| crystal | symmetry | system | method | result | experimental value |
|---|---|---|---|---|---|
| FeB-type TiSi | - | - | LDA | lattice constant a 6.410 Å; lattice constant b 3.596 Å; lattice constant c 4.930 Å | a = 6.55, b = 3.64, c = 4.99 Å (published cell of synthetic TiSi, on the paper's own axes) |
| GaAl3O6 (gallium aluminum oxide) | R3 | erbium at the aluminum position (ErAl) (site 3 of 3), substituted fraction x = 1/12 | GGA-PBEsol | lattice constant a 4.904 Å; lattice constant c 13.16 Å; mean distance from the doped site to its 6 nearest neighbours 2.190 Å; change in volume per atom 3.263 % | - |
| Ir-Co-Cu-Al compound IrCoCu2Al4 | Cmm2 | nickel at the cobalt position (NiCo), substituted fraction x = 1/4 | GGA-PBE | lattice constant a 5.099 Å; lattice constant b 8.014 Å; lattice constant c 5.158 Å; mean distance from the doped site to its 14 nearest neighbours 2.761 Å; change in volume per atom 0.389 % | - |
| Cd4Se3Te | P3m1 | Sb substituting for Cd (site 2 of 4), 1 in 16 | r²SCAN | lattice constant a 4.414 Å; lattice constant c 14.70 Å; mean distance from the doped site to its 4 nearest neighbours 2.992 Å; change in volume per atom 1.778 % | - |
| Ir2AlSi2 (iridium aluminum silicide) | P-3m1 | copper at the iridium position (CuIr), doped with 16.7% copper | GGA-PBEsol | lattice constant a 4.201 Å; lattice constant c 4.829 Å; mean distance from the doped site to its 8 nearest neighbours 2.608 Å; change in volume per atom 0.803 % | - |
| Cd3HgS3Se | P3m1 | - | GGA-PBE | lattice constant a 4.257 Å; lattice constant c 13.88 Å | - |
| WMoTe4 (tungsten molybdenum telluride) | Pmn21 | - | PBE+D3(BJ) | lattice constant a 3.488 Å; lattice constant b 6.288 Å; lattice constant c 13.44 Å; density 8.904 g/cm³; mean distance to the nearest neighbour 2.740 Å; mean spacing of the layers 6.718 Å | - |
| Hf3ZrN4 (hafnium zirconium nitride) | Pm-3m | - | GGA-PBEsol | lattice constant a 4.514 Å | - |
| Pd2SiGe | Pmc21 | - | GGA-PBEsol | lattice constant a 3.516 Å; lattice constant b 6.147 Å; lattice constant c 5.620 Å; density 8.573 g/cm³; mean distance to the nearest neighbour 2.451 Å; shortest distance between two atoms 2.417 Å | - |
| HfNb2CN2 | P-3m1 | zirconium at the niobium position (ZrNb), doped with 12.5% zirconium | GGA-PBEsol | lattice constant a 3.157 Å; lattice constant c 7.724 Å; mean distance from the doped site to its 6 nearest neighbours 2.262 Å; change in volume per atom 1.097 % | - |
| CdZnSnO4 (cadmium zinc tin oxide) | Imma | - | GGA-PBEsol | lattice constant a 6.171 Å; lattice constant b 6.415 Å; lattice constant c 9.070 Å | - |
| NaCl-type SnSe | - | bismuth at the tin position (BiSn), substituted fraction x = 1/16 | GGA-PBE | lattice constant a 6.062 Å; mean distance from the doped site to its 6 nearest neighbours 3.019 Å; change in volume per atom 1.423 % | - |
| Si2CGe | Pmn21 | B substituting for C, 12.5% B | GGA-PBE | lattice constant a 3.379 Å; lattice constant b 6.346 Å; lattice constant c 5.694 Å; mean distance from the doped site to its 4 nearest neighbours 2.036 Å; change in volume per atom 1.588 % | - |
| HfZrTi2S8 (hafnium zirconium titanium sulfide) | P2/m | - | PBE+D3(BJ) | lattice constant a 6.066 Å; lattice constant b 3.502 Å; lattice constant c 11.25 Å | - |
| TaInSe2 (tantalum indium selenide) | P-6m2 | - | r²SCAN | lattice constant a 3.439 Å; lattice constant c 9.341 Å | - |
| Pb2SSe | P3m1 | - | GGA-PBEsol | lattice constant a 5.041 Å; lattice constant c 6.017 Å; density 6.589 g/cm³; mean distance to the nearest neighbour 2.910 Å; shortest distance between two atoms 2.910 Å | - |
| Ti-Ta-Co compound TiTa2Co9 | P3m1 | ruthenium at the cobalt position (RuCo) (site 1 of 5), doped with 3.7% ruthenium | GGA-PBEsol | lattice constant a 4.634 Å; lattice constant c 7.577 Å; mean distance from the doped site to its 6 nearest neighbours 2.361 Å; change in volume per atom 0.450 % | - |
| rutile VO2 | - | niobium at the vanadium position (Nb_V), substituted fraction x = 1/8 | LDA | lattice constant a 4.565 Å; lattice constant c 2.759 Å; mean distance from the doped site to its 6 nearest neighbours 1.971 Å; change in volume per atom 2.729 % | - |
| W4Se5Te3 | P3m1 | iodine at the tellurium position (ITe) (site 2 of 3), doped with 16.7% iodine | PBE+D3(BJ) | lattice constant a 3.350 Å; lattice constant c 26.41 Å; mean distance from the doped site to its 3 nearest neighbours 2.848 Å; change in volume per atom 0.298 % | - |
| HfSiC2 | R3m | yttrium at the hafnium position (YHf), (0001) biaxial strain ε∥ = +2.25% (ordered-cell indexing), 1 of 7 sublattice sites | GGA-PBE | lattice constant a 3.384 Å; lattice constant c 16.75 Å; mean distance from the doped site to its 4 nearest neighbours 2.308 Å; change in volume per atom 0.942 % | - |
| Nb5CN4 | I4/m | - | GGA-PBE | lattice constant a 7.033 Å; lattice constant c 4.411 Å | - |
| TaSiC2 | P3m1 | biaxially strained by +4.5% in the ordered crystal's own (0001) plane | GGA-PBE | lattice constant a 3.365 Å; lattice constant c 5.401 Å | - |
| KHgAs (potassium mercury arsenide) | P63/mmc | tin at the arsenic position (SnAs), doped with 12.5% tin | GGA-PBEsol | lattice constant a 4.547 Å; lattice constant c 10.13 Å; mean distance from the doped site to its 3 nearest neighbours 2.707 Å; change in volume per atom 2.877 % | - |
| VSSe | P3m1 | - | PBE+D3(BJ) | lattice constant a 3.221 Å; lattice constant c 5.779 Å; density 5.180 g/cm³; mean distance to the nearest neighbour 2.381 Å; mean spacing of the layers 5.779 Å | - |